HSE06 run on perovskite potassium zinc trifluoride (Pm-3m, No. 221), (001) biaxial strain, ε_∥ = +3%, ε_⊥ = 0 finished: calculated smallest direct gap = 7.508 eV
LDA run on half-Heusler TiCoAs finished: lowest optical phonon at the zone centre (negative if imaginary) = 266.1 cm⁻¹
PBEsol run on baddeleyite-type TaNO, biaxial ε_∥ = +1%, (001) plane (remark: without LO-TO splitting) finished: highest zone-center phonon frequency = 809 cm⁻¹ [lab value: unstrained TaNO (P21/c): highest zone-centre phonon 835 cm⁻¹ (powder, Raman at ambient conditions)]
PET-OMAD-S (machine-learned potential) run on Sr2Mg2SiGe (P4mm, No. 99), -2.25% uniaxial strain parallel to [110] finished: energy relative to the unstrained cell = 3.246 meV/atom, uniaxial stress, positive in tension = -1.950 GPa
LDA run on rutile vanadium(IV) oxide (P42/mnm, No. 136) finished: lowest optical phonon at the zone centre (negative if imaginary) = -170.5 cm⁻¹
PBEsol run on RbNa2Ce3S6 (C2/m, No. 12) finished: highest zone-centre vibration of the computed cell = 253.2 cm⁻¹, largest spin moment on one atom = 0.886 μB, energy of mixing from RbCeS2 and NaCeS2 in the R-3m structure = 29.11 meV/atom
PBEsol run on Cu2STe (I-42d, No. 122) (remark: without LO-TO splitting) finished: highest zone-center phonon frequency = 334 cm⁻¹
PBEsol run on Ca2Co3Ag (R-3m, No. 166) finished: transverse speed of sound in a polycrystal = 2.612 km/s, elastic Debye temperature = 342.7 K
PBEsol run on Cs2PtF4Cl2 (I4/mmm), +1% uniaxial strain along [001] finished: lowest optical phonon at the zone centre (negative if imaginary) = 24.31 cm⁻¹, mean electronic relative permittivity = 2.767, long-wavelength refractive index (mean over directions) = 1.663, birefringence (extraordinary less ordinary index) = 0.129
GW (G₀W₀@r²SCAN) run on CdB2TiO6 (R-3) finished: calculated smallest direct gap = 5.021 eV
MEAM (force field) run on 15R-carborundum (R3m, No. 160), P = 15 GPa finished: volume = 9.8 Å³ per atom [lab value: SiC (P3m1) at ambient pressure: volume 10.33 Å³/atom (diffraction)]
r2SCAN run on PtAlSn (F-43m, No. 216) finished: volume = 19.5 Å³ per atom